Simulation summary

Crystal  Space group  Functional  Computed electronic band gap [eV]  expt.
GdPtCu2Zn2  Amm2  r2SCAN+rVV10  0.00  -
NiCrF6  Pn-3  r2SCAN+U  1.05  -
BaGeO3  Cmc21  HSE06  5.00  -
B3AsS6  R3  r2SCAN  2.57  -
K3PdP2I  Cmcm  HSE06  1.89  -
rubidium aluminium molybdate  P-3m1  r2SCAN  4.37  -
rubidium germanium trichloride  R3c  DD-RSH-CAM with spin-orbit coupling  3.46  RbGeCl3 (P21/m): optical gap = 3.9 eV (powder, UV-visible absorption edge)
phosphoryl nitride  Pca2_1  HSE06  6.09  -
TiNi3Au2  R3m  r2SCAN  0.00  -
Ba2SrWO6  Fm-3m  DD-r2SCANH with spin-orbit coupling  5.21  -
AgTaS3  Pmn2_1  HSE06  0.49  -
KMnCrF6  F-43m  PBE  1.80  -